Simulation summary

With DFT (PBEsol), we obtain for Ta₃HfC₄ in Pm3̄m (constrained to the Ta₃TiC₄ lattice) a resistivity at 300 K of 13 μΩ cm. With DFT (PBEsol), we obtain for ordered ZnS₀.₇₅Se₀.₂₅ in P4̄3m a lattice constant a of 5.429 Å, a density of 4.533 g/cm³ and a mean distance to the nearest neighbour of 2.341 Å. With DFT (PBEsol), we obtain for GaBAs2 in P-4m2 (-1.2% uniaxial strain along [110]) a volume of 18 Å³/atom. Calculations on half-Heusler TiCoSb in F-43m (+2.4% biaxial strain in the (001) plane) with WC yield a volume of 17 Å³/atom. Calculations on wurtzite zinc sulfide ((0001)-plane biaxial strain: +3%) with PBEsol+D3(BJ) yield a volume of 20 Å³/atom. Experiment gives unstrained ZnS (P63mc) a volume of 19.81 Å³/atom (diffraction). Calculations on half-Heusler ZrCoSb in F-43m with DFT (PBEsol) (remark: without LO-TO splitting) yield a highest zone-center phonon of 238 cm-1. Calculations on Ti₄Mo₂CN in P3̄m1 with DFT (PBEsol) (remark: without LO-TO splitting) yield a highest zone-center phonon of 651 cm-1. With DFT (PBEsol), we obtain for 2H delafossite silver aluminate (at 8 GPa) a change in volume of -4.238 %. With PBE+D3(BJ), we obtain for Sr₂ZnN₂ in I4/mmm a theoretical smallest direct gap of 0.834 eV. With SevenNet-l3i5 (machine-learned potential), we obtain for IrAl₃ in P6₃/mmc (-4.5% equibiaxial strain in (0001), other strain components zero) an energy relative to the unstrained cell of 94.41 meV/atom and a mean in-plane stress, positive in tension of -23.90 GPa. Calculations on BAlP₂ in P4̄m2 with DFT-LDA yield a hole mass (harmonic mean over directions) of 0.316 m_e. With DFT (PBEsol), we obtain for ordered Cd₀.₅Zn₀.₅Se in P4̄m2 (-1% strain applied along the [001] axis) a volume of 25 Å³/atom. Calculations on wurtzite BP in P63mc (+0.8% biaxial strain in the (11-20) plane) with DFT (PBEsol) yield a bulk modulus of 161 GPa. Experimentally, unstrained BP (F-43m) has a bulk modulus of 172 GPa. With DFT (PBEsol), we obtain for Rb₂NaRhF₆ in Fm3̄m a lowest optical phonon at the zone centre (negative if imaginary) of 63.04 cm⁻¹. With DFT (PBEsol), we obtain for CsCl-type PdCa in Pm3̄m (remark: doubtful) a mean Fermi velocity of 4.528 10⁵ m/s. With HSE06 hybrid DFT, we obtain for sodium yttrium sulfide in R3̄m (at 2 GPa) a theoretical smallest direct gap of 4.077 eV. With DFT-LDA, we obtain for B1 sodium chloride ((001)-plane biaxial strain: +1.5%) an energy relative to the unstrained cell of 2.227 meV/atom and a mean in-plane stress, positive in tension of 1.083 GPa. With DFT (PBEsol), we obtain for hexagonal zinc selenide an elastic constant C13 of 38.32 GPa, an elastic constant C33 of 124.5 GPa, an elastic constant C44 of 23.28 GPa, a Poisson's ratio (Hill average) of 0.313, a longitudinal speed of sound in a polycrystal of 4.372 km/s and a transverse speed of sound in a polycrystal of 2.282 km/s. In experiments on ZnSe (F-43m), the Poisson's ratio is 0.28 (polycrystal, CVD), the longitudinal speed of sound is 4.27 km/s (298 K) and the transverse speed of sound is 2.46 km/s. Calculations on K₄HI₃ in Pm3̄m with PET-OMAD-S (machine-learned potential) yield a formation energy of -1.2 eV/atom. Calculations on Na₂HI in P4/mmm with DFT (PBE) yield a volume of 28 Å³/atom. With DFT (PBEsol), we obtain for B2 RuGa in Pm-3m a bulk modulus of 227 GPa. Calculations on RhO2 in P42/mnm (-3% biaxial strain in the (110) plane) with DFT (PBE) yield a density of states within about 0.2 eV of the Fermi level of 0.608 states/eV per atom, an energy relative to the unstrained cell of 38.66 meV/atom and a mean in-plane stress, positive in tension of -20.51 GPa. With DFT (PBEsol), we obtain for rocksalt hafnium carbide in Fm3̄m a density of states within about 0.4 eV of the Fermi level of 0.145 states/eV per atom, a shear modulus (Hill average) of 192.7 GPa, a Young's modulus (Hill average) of 462.0 GPa, an elastic constant C11 of 550.5 GPa, an elastic constant C12 of 108.2 GPa and an elastic constant C44 of 175.8 GPa. Measurements on it find a shear modulus of 193 GPa (B1 NaCl), a Young's modulus of 424.4 GPa (ceramic, 298 K, sample density 11.94 g/cm3), a C11 of 500 GPa (B1 NaCl, 298 K), a C12 of 114 GPa (B1 NaCl, 298 K) and a C44 of 180 GPa. Calculations on AgAl₃ in R3̄m (constrained to the NiAl₃ lattice) with DFT (PBEsol) yield a density of states within about 0.2 eV of the Fermi level of 0.382 states/eV per atom. With PBEsol on HSE06 bands with spin–orbit coupling, we obtain for rocksalt barium sulfide (at 2 GPa) an electron mobility at 300 K (mean over directions) of 46.72 cm²/(V s). Calculations on Mo2NbCN2 in P3m1 with DFT (PBEsol) yield a resistivity times mean free path, ρλ (in the basal plane) of 12.18 10⁻¹⁶ Ω m², a resistivity times mean free path, ρλ (along c) of 16.82 10⁻¹⁶ Ω m², a Poisson's ratio (Hill average) of 0.249, a longitudinal speed of sound in a polycrystal of 8.586 km/s, a transverse speed of sound in a polycrystal of 4.963 km/s and an elastic Debye temperature of 754.6 K. With GFN1-xTB (tight binding), we obtain for SnSi3 in P-4m2 (-2.4% uniaxial strain along [100], other dimensions held) an energy relative to the unstrained cell of 5.538 meV/atom and a uniaxial stress, positive in tension of -3.194 GPa. Calculations on delta-TiCu with r2SCAN meta-GGA yield a theoretical band gap of 0.0 eV. Calculations on B1 scandium antimonide with r2SCAN meta-GGA yield an electron-phonon coupling constant λ of 0.093 and an electrons' mean free path at 300 K of 31.12 nm. Calculations on RuTaAl₂ in I4/mmm with PET-OMAD-S (machine-learned potential) (remark: without LO-TO splitting) yield a highest zone-center phonon of 341 cm-1. Calculations on VNb₂CN₂ in P6̄m2 with SevenNet-l3i5 (machine-learned potential) (remark: without LO-TO splitting) yield a highest zone-center phonon of 588 cm-1. Calculations on AlH3 in R-3c (+1.5% biaxial strain in the (0001) plane, other dimensions held) with DFT (PBEsol) yield an energy relative to the unstrained cell of 0.820 meV/atom.